Calculated properties

Task: estimate the DFT-PBEsol result for trigonal gallium indium antimonide (Ga<sub>2</sub>InSb<sub>3</sub>) in P3m1.
Answer: mass density 5.633 g cm⁻³, mean NN distance 2.671 Å, cell parameter a 4.412 Å, lattice parameter c 10.84 Å and mean distance d<sub>avg</sub> of the 4 nearest atoms from the In site 2.769 Å

In the lab, HfSi (Pnma) shows a density of 10.28 g/cm³ (X-ray).
Q: What does DFT (LDA) give for orthorhombic hafnium silicide (HfSi) in Cmmm?
A: The mass density is 10.34 g cm⁻³, the mean NN distance is 2.703 Å, the cell parameter a is 3.828 Å, the length of lattice vector b is 4.540 Å, the lattice parameter c is 3.818 Å and the mean distance d<sub>avg</sub> of the 12 nearest atoms from the Hf site is 2.879 Å.

As measured, YRh2Si2 (I4/mmm) has a = 4.018, c = 9.897 Å (powder, X-ray diffraction).
Q: What does DFT-PBEsol give for tetragonal yttrium rhodium silicide (YRh<sub>2</sub>Si<sub>2</sub>) in I4/mmm?
A: The mass density is 7.296 g cm⁻³, the mean NN distance is 2.517 Å, the cell parameter a is 4.013 Å, the lattice parameter c is 9.916 Å and the mean distance d<sub>avg</sub> of the 4 nearest atoms from the Rh site is 2.375 Å.

When Ag2SiO3 (orthorhombic, P212121) is measured, the density is 6070 kg/m³.
Q: What does DFT-PBEsol give for orthorhombic Ag<sub>2</sub>SiO<sub>3</sub> in Pmmn?
A: The mass density is 6.408 g cm⁻³, the mean NN distance is 1.830 Å, the cell parameter a is 2.898 Å, the length of lattice vector b is 10.71 Å, the lattice parameter c is 4.874 Å and the mean distance d<sub>avg</sub> of the 3 nearest atoms from the Si site is 1.648 Å.

Task: estimate the DFT-PBE result for trigonal lead mercury zinc sulfide (PbHg<sub>3</sub>Zn<sub>2</sub>S<sub>6</sub>) in P3m1.
Answer: mass density 6.072 g cm⁻³, mean NN distance 2.502 Å, cell parameter a 4.108 Å, lattice parameter c 21.18 Å and mean distance d<sub>avg</sub> of the 4 nearest atoms from the Pb site 2.838 Å

Task: estimate the DFT-PBEsol result for orthorhombic tantalum hafnium silicide (Ta<sub>2</sub>HfSi<sub>6</sub>) in C222.
Answer: mass density 8.868 g cm⁻³, mean NN distance 2.587 Å, cell parameter a 4.821 Å, length of lattice vector b 8.298 Å, lattice parameter c 6.637 Å and mean distance d<sub>avg</sub> of the 10 nearest atoms from the Hf site 2.724 Å

Q: What does DFT (LDA) give for tetragonal La-Au-Ga compound LaAuGa<sub>3</sub> in I-4m2?
A: The mass density is 9.412 g cm⁻³, the mean NN distance is 2.650 Å, the cell parameter a is 4.262 Å, the lattice parameter c is 10.59 Å and the mean distance d<sub>avg</sub> of the 4 nearest atoms from the Au site is 2.566 Å.

Task: estimate the DFT-PBEsol result for BiSbSe3 in C2.
Answer: mass density 7.001 g cm⁻³, mean NN distance 2.711 Å, cell parameter a 10.38 Å, length of lattice vector b 7.547 Å, lattice parameter c 7.202 Å and ∠(a, c) of the conventional cell 107.3 degrees

Q: What does DFT-PBE give for tetragonal Ti-Rh-Al compound TiRh<sub>2</sub>Al in P4/mmm?
A: The mass density is 8.145 g cm⁻³, the mean NN distance is 2.649 Å, the cell parameter a is 4.329 Å, the lattice parameter c is 3.053 Å and the mean distance d<sub>avg</sub> of the 8 nearest atoms from the Rh site is 2.649 Å.

Task: estimate the DFT-PBEsol result for rhombohedral Li-Au-Pb-Sn compound LiAu<sub>2</sub>PbSn<sub>2</sub> in R3m.
Answer: mass density 9.917 g cm⁻³, mean NN distance 2.758 Å, cell parameter a 4.576 Å, lattice parameter c 23.41 Å and mean distance d<sub>avg</sub> of the 4 nearest atoms from the Li site 2.790 Å

Q: What does DFT-PBEsol give for cubic ordered Si<sub>0.25</sub>Ge<sub>0.75</sub>C in P-43m ([001] axis strained uniaxially by +2%)?
A: The mass density is 5.267 g cm⁻³, the mean NN distance is 1.933 Å, the min. C–1NN distance is 1.906 Å, the longest center-to-vertex distance in the C coordination polyhedron is 1.979 Å and the average Poisson strain is -0.495 %.

Q: What does DFT (r2SCAN) give for trigonal lead tin carbide (Pb<sub>3</sub>SnC<sub>2</sub>) in P-3m1?
A: The mass density is 8.386 g cm⁻³, the mean NN distance is 2.114 Å, the cell parameter a is 6.903 Å, the lattice parameter c is 7.335 Å and the mean distance d<sub>avg</sub> of the 2 nearest atoms from the Pb site is 2.446 Å.